DFT results

- Ba4MgTe5 in R-3m: mBEEF hole mass (harmonic mean over directions) 0.667 m_e
- boron bromide in P63/m, at 4 GPa: rVV10 volume 24.0 Å³ per atom [experiment: BBr3 (P63/m) at ambient pressure: volume 30.65 Å³/atom (diffraction)]
- IrRh3 in I4/mmm: DFT (PBEsol) resistivity at 300 K 5.7 μΩ cm
- BaCa2O3 in Immm, same cell size and shape as BaSr2O3: hybrid DFT (HSE06) (remark: without LO-TO splitting) highest zone-center phonon frequency 336 cm⁻¹
- MgHfF6 in Fm-3m: PET-MAD-S 1.6+D3(BJ) (machine-learned potential) lowest optical phonon at the zone centre (negative if imaginary) 14.14 cm⁻¹
- Ga2AlAs3 in C2221: PET-OMat-S (machine-learned potential) bulk modulus 62 GPa
- LaZn3 in Pmmn: DFT (r2SCAN) density 6.696 g/cm³, mean distance to the nearest neighbour 2.742 Å, lattice constant a 4.280 Å, lattice constant b 6.503 Å, lattice constant c 5.971 Å, mean distance from the Zn site to its first shell of neighbours 2.887 Å
- MnVSe4 in P2/m: HISS net magnetic moment 0.70 μB per atom